Q: What does r2SCAN give for Sn$_{3}$CuRu$_{2}$Nb$_{3}$ (101) [Imm2] (remark: may be polar)?
A: The surface energy is 1.8 J/m2.

Q: What does VASP (HSE06 on PBE+U geometries) give for C in a 10 nm thick Ga$_{22}$In$_{14}$N$_{36}$ layer?
A: The level above the valence edge is 0.7994 eV, the barrier to electron capture is 0.331 eV, the log10 of the SRH lifetime is -5.97 s and the log10 of the internal quantum efficiency at 10 A/cm² is 1.89 %.

Q: What does HSE06 give for AlLi$_{3}$Te$_{3}$ [C222$_{1}$]?
A: The computed least direct gap is 3.07 eV.

Task: estimate the PBE result for Ba2Ir [P-3m1].
Answer: volume 45 Å³/atom

Q: What does r2SCAN give for Pt$_{3}$Ba (0001) [R$\bar{3}$m] (alternate slab termination)?
A: The surface energy is 1.1 J/m2.

Q: What does r2SCAN give for AlN: AlN with 2 O added and 3 N removed, in charge state +2, structure f7d151?
A: The energy from the start is -0.45 eV.

Q: What does r2SCAN give for Cu$_{5}$BaS$_{4}$ [Imm2]?
A: The density is 5.51 g/cm³, the cohesive energy is 3.98 eV/atom and the states at Fermi level is 0.358 per eV per atom.

Q: What does r2SCAN+rVV10 give for marcasite-type OsSb$_{2}$ (101)?
A: The work function is 4.8 eV.

Q: What does r2SCAN, against HSE06's band edges give for an interstitial hydrogen atom (H$_{i}$) in RhCuO$_{2}$ [P6$_{3}$/mmc]?
A: The defect's donor level, below the conduction-band bottom is 1.78 eV and the defect's deepest level, from the nearer band edge is 0.47 eV.

Experiment gives Ba2SiO4 (Pnma) a volume of 15.84 Å³/atom (diffraction).
Q: What does r2SCAN give for orthorhombic Ba$_{2}$SiO$_{4}$ [Pnma]?
A: The volume is 16 Å³/atom.

Q: What does our DFT code (r2SCAN) give for MoS2, doped with 10^20.7 cm⁻³ Nb, grown at 1100 °C with anion share 0.7 and 10^−2.5 bar of hydrogen (remark: hydrogen from H2 or its compound with the anion, whichever gives it the lower chemical potential)?
A: The log10 of the holes per cm³ is 20.70, the log10 of the compensating charge per cm³ is 12.74 and the supersaturation is -0.0898 eV.

Q: What does PBE give for ordered Ba$_{0.5}$Sr$_{0.5}$Ge [Pmmn]?
A: The energy of formation is -0.6 eV/atom.

Task: estimate the drift-diffusion with the PBEsol barrier (HSE06 oxide band edges) result for ZrN/2.3 nm HfO$_{2}$/0.7 nm SiO$_{2}$ (cap plane: 2 Al, O-plane vacancies: 3, contact-plane vacancies: 4, 2nd plane: 1 O).
Answer: threshold voltage 0.570 V and channel charge 1.62 10¹²/cm²

Q: What does r2SCAN+U give for a neutral oxygen-site vacancy (V$_{O}$) in CrFeBa$_{2}$O$_{8}$ [P2$_{1}$/m]?
A: The change of the net moment by a vacancy is 0.00 μB.

Q: What does r2SCAN+rVV10 give for P on S's site in InAlS3 [P63mc]?
A: The room-temperature width of the acceptor's emission band is 0.42 eV and the defect's Huang-Rhys factor is 15.4.

Task: estimate the r2SCAN result for SiC: 4H-SiC with 3 Cl and 1 Si added, in charge state +2, structure 4fd6a9.
Answer: energy from the start -5.37 eV